Calculated properties

ordered In0.5Ga0.5Sb [R-3m] by GGA-PBEsol → volume per atom 25.3 Å3/atom
Mn5Ga2Ge [I-4m2], biaxially strained by -2% in the (001) plane by HSE12s (remark: not the ground state) → net magnetic moment μ 0.00 μB/atom
MgLi2SiS4 [I-42m] by r²SCAN → ΔEf -1.35 eV/atom
ordered Sn0.5Ge1.5Pb3 [I-4m2], (001)-plane biaxial strain: +3%, cell clamped out of plane by r²SCAN → electronic density of states near the Fermi level (within about 0.2 eV) 0.233 states/eV per atom, energy relative to the unstrained structure 14.35 meV per atom, ⟨σ∥⟩ (tension positive) 2.132 GPa
ZnPo [P6_3mc], biaxially strained by +3% in the (0001) plane by r²SCAN → volume per atom 33.1 Å3/atom; vs expt.: unstrained ZnPo (F-43m): volume = 31.39 Å³/atom (diffraction)
orthorhombic BaSi2 [Pnma], +1.2% biaxial strain in the (100) plane by GGA-PBEsol → electron band mass 0.34 m₀
PuI3, sheet by PBEsol+SOC → net magnetic moment μ 1.18 μB/atom
K3AlF6 [I4/mmm] by rSCAN (remark: doubtful: it includes the strain energy of another functional's geometry) → ΔEf -3.33 eV/atom; vs expt.: K3AlF6 (I41/a): formation enthalpy = -3358.1 kJ/mol
MoCl3 [Pm-3m] by BEEF-vdW (remark: doubtful: a missing or small moment may come from starting with too little spin, or none) → electronic density of states near the Fermi level (within about 0.2 eV) 1.383 states/eV per atom, average Fermi velocity 3.272 10⁵ m/s
Zn2Ge2PAs3 [P1], -1% uniaxial strain along [100] by AM05 → calculated Eg 0.00 eV
YCoZn4 [F-43m], at 10 gigapascals by HSE (remark: doubtful: the gap is so narrow that the bands may be crossed or inverted) → calculated Eg 0.09 eV
Nb2RuCu3 [P6_3/mmc] by GGA-PBEsol → C33 328.5 GPa, C44 71.00 GPa, VRH Poisson's ratio 0.358, polycrystalline longitudinal elastic wave velocity vl 5.544 km/s, polycrystalline transverse sound velocity 2.605 km/s, θD^el 364.2 K
ScSb [P4/mmm] by OFR2 → electronic density of states near the Fermi level (within about 0.2 eV) 1.222 states/eV per atom, average Fermi velocity 3.049 10⁵ m/s
C8H10N2O6 [P1] by GW (G0W0@HSE06) → calculated Eg 6.50 eV
CrCoPt6 [P4mm] by HSE (remark: doubtful: it includes the strain energy of another functional's geometry) → ΔEf -0.36 eV/atom
Sc4SnSe3 [Cmmm] by GGA-PBEsol → electronic density of states near the Fermi level (within about 0.2 eV) 0.463 states/eV per atom, arithmetic mean of the Voigt and Reuss shear moduli 45.26 GPa, aggregate Young's modulus Y (VRH) 114.6 GPa, VRH Poisson's ratio 0.266, polycrystalline longitudinal elastic wave velocity vl 5.165 km/s, polycrystalline transverse sound velocity 2.915 km/s
C5Br8F4N2O [C2/c] by HSE → calculated Eg 3.97 eV
Ca3Cd2As4 [C2/m] by SOGGA → electronic density of states near the Fermi level (within about 0.2 eV) 0.152 states/eV per atom
Sr2GeS3 [C2/c] by LDA → calculated minimum vertical band gap 2.285 eV
ScAgGe2 [P4/nmm] by HSE → bulk elastic modulus 90 GPa
Sc4Ag2LiAl [R-3m] by GGA-PBEsol (remark: without LO-TO splitting) → top zone-centre optical mode 348 1/cm
Ba3Mg3In2Ga [P-62m] by r2SCAN+SOC → ΔEf -0.32 eV/atom
CoSe [I4/m] by r²SCAN → calculated density 7.202 g cm⁻³, ⟨dNN⟩ 2.324 Å, length of lattice vector a 8.653 Å, c 3.397 Å, average of the 5 shortest interatomic distances from the Se site 2.375 Å; vs expt.: CoSe (phase not stated): density = 7.65 g/cm³ (hexagonal)
C4H2N2O4 [P2_1/c] by HSE06+D3(BJ) → calculated minimum vertical band gap 3.862 eV